We ran optPBE-vdW on AgHg₂BSe₄ [I-4, #82] (-1.6% isotropic strain within the (001) plane) and found that its computed E_gap is 0.0 eV.

We ran DFT (LDA) on Ca₂Mg₃Zn [R-3m, #166] and found that its density of states within about 0.2 eV of the Fermi energy is 0.715 states/eV per atom.

When Pb3Sn2Se4Te [R3m] (+2.25% shear strain between [0001] and [1-100]) is calculated with PET-MAD-S 1.6 (machine-learned potential), the lowest zone-center optical phonon frequency (negative if imaginary) is 16.04 cm⁻¹.

When TiNbC₂ [R3m, #160] (cell parameters taken from TiCrC₂) is calculated with DFT (r2SCAN), the density of states within about 0.2 eV of the Fermi energy is 0.371 states/eV per atom and the mean Fermi speed is 3.863 10⁵ m/s.

When In5Al2AsSb6 [R3m] is calculated with PET-OMAD-S (machine-learned potential), the bulk modulus B is 46 GPa.

When B3 AlP (+0.5% isotropic strain within the (110) plane) is calculated with WC, the E(ε) − E(0) is 0.565 meV atom⁻¹ and the half-trace of the in-plane stress tensor (compression negative) is 0.879 GPa.

When Li₂GeSe₂Te [Imm2, #44] is calculated with DFT (r2SCAN), the lowest zone-center optical phonon frequency (negative if imaginary) is 57.88 cm⁻¹.

We ran DFT (PBEsol) on SrPd₄Ag [F-43m, #216] and found that its density of states within about 0.2 eV of the Fermi energy is 0.641 states/eV per atom, its G_Hill is 40.85 GPa, its polycrystalline Young's modulus (Hill) is 110.1 GPa, its C11 is 165.8 GPa, its C12 is 97.00 GPa and its C44 is 45.81 GPa.

When Fr₂MoCuI₆ [Fm-3m, #225] (at a pressure of 1 GPa) is calculated with DFT (PBEsol) (remark: not the ground state), the net spin moment is 0.3 μ_B/atom.

We ran DFT (r2SCAN) on ScGaAl₂N₄ [P3m1, #156] ([0001] axis strained uniaxially by -0.5%) and found that its mean transverse strain ε_trans is 0.128 %.

When ScInN₂ [R-3m, #166] is calculated with DFT (PBEsol), the conduction-band effective mass is 0.71 m_e.

We ran DFT (r2SCAN) on YMgB₄ [P6/mmm, #191] (periodic 2/2 multilayer) and found that its E_form is -0.4 eV per atom.

We ran r2SCAN+D3(BJ) on GaAl3PAs3 [Cm] and found that its total (electronic + ionic) dielectric constant is 11.

As measured, WSSe (alloy, P63/mmc) has an optical gap of 1.77 eV (1 layer, micro-photoluminescence peak). We ran DD-RSH-CAM on WSSe [R3m, #160] (at a pressure of 4 GPa) and found that its computed lowest direct band-gap energy E_dir is 2.301 eV.

We ran PET-OMat-S (machine-learned potential) on LiYTe₂ [I4₁/amd, #141] and found that its bulk modulus B is 34 GPa.

When HfAg₅ [P4/mmm, #123] (+2% isotropic strain within the (001) plane) is calculated with PBEsol+SOC, the computed E_gap is 0.0 eV.